DFT results

[DFT (r2SCAN)] planar-constrained hexagonal h-GaN with 33.3% of the cations replaced by In, clamped to the wurtzite phase's (0001) plane at -2% biaxial strain, one quasi-random Ga32In16N48 cell (remark: not checked against measurements): lattice constant a = 3.238 Å, lattice constant c = 5.872 Å
[DFT (r2SCAN)] zinc- and hafnium-codoped wurtzite AlN, with 8.33% and 8.33% of cation sites occupied, respectively, (0001) film at -1% biaxial strain, one quasi-random Al40Zn4Hf4N48 cell (remark: not checked against measurements): lattice constant a = 3.134 Å, lattice constant c = 5.050 Å
[DFT (r2SCAN)] Ce-substituted Pca2₁ HfO2, 25% of cation sites, stress-free, one quasi-random Hf24Ce8O64 cell: lattice constant a = 5.324 Å, lattice constant b = 5.149 Å, lattice constant c = 5.176 Å
[DFT (PBEsol)] Pt2Si [No. 139]: lattice constant a = 3.930 Å, lattice constant c = 5.941 Å; vs experiment: a = 3.93, c = 5.92 Å (ZrH2 type)
[DFT (r2SCAN)] cubic rocksalt (B1) AlN with calcium and germanium substituting 12.5% and 12.5% of the cations, respectively, stress-free, one quasi-random Al36Ca6Ge6N48 cell (remark: not checked against measurements): lattice constant a = 4.177 Å
[DFT (r2SCAN)] Ti-substituted Pca2₁ HfO2, 6.25% of cation sites, stress-free, one quasi-random Hf30Ti2O64 cell (remark: not checked against measurements): lattice constant a = 5.242 Å, lattice constant b = 5.011 Å, lattice constant c = 5.047 Å
[DFT (PBEsol)] magnesium- and hafnium-codoped wurtzite AlN, with 8.33% and 8.33% of cation sites occupied, respectively, stress-free, one quasi-random Al40Mg4Hf4N48 cell (remark: not checked against measurements): lattice constant a = 3.180 Å, lattice constant c = 5.004 Å
[DFT (r2SCAN)] calcium- and germanium-codoped wurtzite AlN, with 8.33% and 8.33% of cation sites occupied, respectively, stress-free, one quasi-random Al40Ca4Ge4N48 cell (remark: not checked against measurements): lattice constant a = 3.161 Å, lattice constant c = 5.068 Å
[r²SCAN+rVV10] calcium- and silicon-codoped wurtzite AlN, with 8.33% and 8.33% of cation sites occupied, respectively, stress-free, one quasi-random Al40Ca4Si4N48 cell (remark: not checked against measurements): lattice constant a = 3.141 Å, lattice constant c = 5.034 Å
[DFT (PBEsol)] perovskite BaZrO3, (111) film at +2% biaxial strain, space group R-3c, pseudocubic axes a ≤ b ≤ c (remark: not checked against measurements): lattice constant a = 4.214 Å, lattice constant b = 4.214 Å, lattice constant c = 4.214 Å, volume per formula unit = 74.75 Å³, mean bond angle at the anions that join octahedra = 172.1 degrees, largest deviation of a cell angle from 90° = 1.3 degrees
[r²SCAN+rVV10] wurtzite GaN with 16.7% In on the cation sublattice, (0001) film at +3% biaxial strain, one quasi-random Ga40In8N48 cell (remark: not checked against measurements): lattice constant a = 3.333 Å, lattice constant c = 5.173 Å
[r²SCAN+rVV10] ferroelectric Pca21-phase Hf0.5Zr0.5O2 with uncompensated V_O (1.56% of O sites), (001) film at 0% biaxial strain, one quasi-random Hf16Zr16O63 cell (remark: not checked against measurements): lattice constant a = 5.249 Å, lattice constant b = 5.040 Å, lattice constant c = 5.054 Å
[RPBE] B19 MoIr [Pmma]: lattice constant a = 4.4719 Å, lattice constant b = 2.7861 Å, lattice constant c = 4.8646 Å; vs experiment: a = 4.429, b = 2.752, c = 4.804 Å (polycrystal, X-ray powder diffraction, on the paper's own axes)
[RPBE] L12 Rh3Nb: lattice constant a = 3.913 Å; vs experiment: a = 3.865 Å (diffraction)
[hybrid DFT (HSE06)] wurtzite AlN with 33.3% Lu on the cation sublattice, stress-free, one quasi-random Al32Lu16N48 cell (remark: not checked against measurements): lattice constant a = 3.321 Å, lattice constant c = 5.118 Å
[DFT (r2SCAN)] wurtzite AlN with Mg on 16.7% of the cation sites and Si on 16.7% of the cation sites, (0001) film at 0% biaxial strain, one quasi-random Al32Mg8Si8N48 cell (remark: not checked against measurements): lattice constant a = 3.120 Å, lattice constant c = 4.990 Å
[DFT (PBEsol)] Si [No. 227], under a constant hydrostatic tension of 2 GPa: lattice constant a = 5.477 Å
[DFT (PBEsol)] perovskite SrHfO3 supercell of 8 formula units with 1 Hf replaced by Ca and 1 O removed, lowest arrangement found, stress-free, space group P1, pseudocubic axes a ≤ b ≤ c (remark: not checked against measurements): lattice constant a = 4.079 Å, lattice constant b = 4.097 Å, lattice constant c = 4.098 Å, volume per formula unit = 68.46 Å³, mean bond angle at the anions that join octahedra = 155.4 degrees, largest deviation of a cell angle from 90° = 0.5 degrees
[r²SCAN+rVV10] layered hexagonal (held flat) AlN with Zn on 16.7% of the cation sites and Zr on 16.7% of the cation sites, stress-free, one quasi-random Al32Zn8Zr8N48 cell (remark: not checked against measurements): lattice constant a = 3.388 Å, lattice constant c = 4.364 Å
[r²SCAN+rVV10] zincblende GaN with 16.7% Gd cation substitution, stress-free, one quasi-random Ga40Gd8N48 cell (remark: not checked against measurements): lattice constant a = 4.623 Å
[DFT (LDA)] rock-salt phase of GaN containing 4.17 at.% Mg (cation basis) and 4.17 at.% O (anion basis), stress-free, one quasi-random Ga46Mg2N46O2 cell (remark: not checked against measurements): lattice constant a = 4.186 Å
[DFT (PBEsol)] polar Pca2₁ ZrO2 containing Al on 6.25% of cation sites together with compensating O-site vacancies on 1.56% of O sites, (111) film at +2% biaxial strain, one quasi-random Zr30Al2O63 cell (remark: not checked against measurements; the polar phase is strongly distorted): lattice constant a = 5.285 Å, lattice constant b = 5.067 Å, lattice constant c = 5.074 Å
[DFT (r2SCAN)] polar orthorhombic (Pca21) ZrO2 with Gd on 6.25% of the cation sites and compensating vacancies on 1.56% of the O sites, (111) film at +1% biaxial strain, one quasi-random Zr30Gd2O63 cell (remark: not checked against measurements): lattice constant a = 5.312 Å, lattice constant b = 5.118 Å, lattice constant c = 5.163 Å
[DFT (PBEsol)] layered hexagonal (held flat) Al0.83Sc0.17N with Ga on 50% of the cation sites, stress-free, one quasi-random Ga24Al16Sc8N48 cell: lattice constant a = 3.378 Å, lattice constant c = 4.443 Å
[DFT (r2SCAN)] wurtzite GaN with 25% Sc on the cation sublattice, (0001) film at -1% biaxial strain, one quasi-random Ga36Sc12N48 cell (remark: not checked against measurements): lattice constant a = 3.240 Å, lattice constant c = 5.251 Å
[DFT (LDA)] wurtzite Al0.67Sc0.33N with 8.33% Gd on the cation sublattice, stress-free, one quasi-random Al28Sc16Gd4N48 cell (remark: not checked against measurements): lattice constant a = 3.308 Å, lattice constant c = 4.960 Å
[DFT (LDA)] Lu-substituted Al0.75Sc0.25N in the rocksalt structure (Lu cation-site fraction 12.5%), stress-free, one quasi-random Al30Sc12Lu6N48 cell (remark: not checked against measurements): lattice constant a = 4.236 Å
[DFT (PBEsol)] polar orthorhombic (Pca21) HfO2 with Y on 12.5% of the cation sites and compensating vacancies on 3.12% of the O sites, (001) film at 0% biaxial strain, one quasi-random Hf28Y4O62 cell (remark: not checked against measurements): lattice constant a = 5.239 Å, lattice constant b = 5.055 Å, lattice constant c = 5.106 Å
[DFT (r2SCAN)] layered hexagonal (held flat) GaN with Sc on 33.3% of the cation sites, clamped to the wurtzite phase's (0001) plane at 0% biaxial strain, one quasi-random Ga32Sc16N48 cell (remark: not checked against measurements): lattice constant a = 3.304 Å, lattice constant c = 4.875 Å
[r²SCAN+rVV10] wurtzite ZnO with Li on 8.33% of the cation sites and Sc on 8.33% of the cation sites, stress-free, one quasi-random Zn40Li4Sc4O48 cell (remark: not checked against measurements): lattice constant a = 3.254 Å, lattice constant c = 5.130 Å
[DFT (r2SCAN)] zincblende AlN with 4.17% La cation substitution, stress-free, one quasi-random Al46La2N48 cell (remark: not checked against measurements): lattice constant a = 4.420 Å
[r²SCAN+rVV10] zincblende Ga0.75Sc0.25N with 16.7% B cation substitution, stress-free, one quasi-random Ga28Sc12B8N48 cell (remark: not checked against measurements): lattice constant a = 4.469 Å